Calculated properties

compound & symmetry & case & functional & bulk modulus [GPa] & experiment \\
\hline
Mg2AgPdSb2 & #115 & - & PBEsol & 77 & - \\
Ge2SiC & #115 & -3% uniaxial strain along [001] & PBEsol & 118 & - \\
InPS4 & #82 & - & PBEsol & 21 & - \\
antifluorite dipotassium sulfide & - & - & PBEsol & 21 & - \\
Zn3CdTe4 & P-43m & - & PBEsol & 48 & - \\
AuSn3 & #221 & - & PBEsol & 71 & - \\
TaW2Mo & #47 & - & PET-OMAD-S (machine-learned potential) & 259 & - \\
WHfN2 & #187 & - & PET-OMAD-S (machine-learned potential) & 291 & - \\
K4Mg4Sb3P & #107 & - & PBEsol & 24 & - \\
GeSi3 & Fmm2 & - & PBEsol & 80 & - \\
WC-type molybdenum monocarbide & - & - & PET-OMAD-S (machine-learned potential) & 324 & - \\
L12 AuCu3 & #221 & - & PBEsol & 170 & bulk modulus 152 GPa \\
zincblende zinc monoxide & - & at 12 GPa & PBEsol & 199 & ZnO (wurtzite, P63mc) at ambient pressure: bulk modulus 139 GPa \\
AgCuIn & #216 & - & PET-OMat-S (machine-learned potential) & 68 & - \\
rock-salt LiCl & Fm-3m & - & PBE & 32 & bulk modulus 29.8 GPa \\
niobium monophosphide & #187 & - & PBEsol & 199 & NbP (I41md): bulk modulus 207 GPa (synchrotron XRD in a diamond anvil cell) \\
alpha-aluminium hydride & - & at 4.5 GPa & PBEsol & 59 & AlH3 (R-3c): bulk modulus 45.3 GPa (powder, synchrotron X-ray diffraction in a diamond anvil cell to about 50 GPa) \\
elemental sodium & #12 & - & PBEsol & 8 & Na (Im-3m): bulk modulus 6.8 GPa (300 K) \\
ZrWN & P3m1 & - & PBEsol & 247 & - \\
boron monoarsenide & #187 & - & rev-vdW-DF2 & 59 & BAs (cubic, F-43m): bulk modulus 148 GPa \\
ZnSiN2 & P3m1 & +1% biaxial strain in the (10-10) plane & PBEsol & 172 & - \\
Mo2CGe & #187 & - & PBEsol & 263 & - \\
gold diantimonide & #205 & at 2 GPa & PET-OMAD-S (machine-learned potential) & 93 & - \\
BaSrMo2O8 & I-4 & - & PBEsol & 67 & - \\
zincblende cadmium(II) telluride & #216 & +1.2% biaxial strain in the (001) plane & PBEsol & 40 & CdTe (zincblende, F-43m): bulk modulus 42 GPa (powder, high-pressure XRD) \\
diamond (carbon) & - & at 9 GPa & PBEsol & 483 & C (cubic, Fd-3m) at ambient pressure: bulk modulus 442 GPa (298 K) \\
NaAlSi & #129 & at 4 GPa & PET-OMAD-S (machine-learned potential) & 57 & - \\
IrPd & P4/mmm & - & PBEsol & 294 & - \\
MoCu2Al & #216 & - & PBEsol & 162 & - \\
Al4SbAs3 & #215 & - & LDA & 69 & - \\
vacancy-ordered double perovskite rubidium hexabromopalladate(IV) & - & - & PBEsol & 14 & - \\
Ca3PbS4 & #221 & - & PET-OMAD-S (machine-learned potential) & 59 & - \\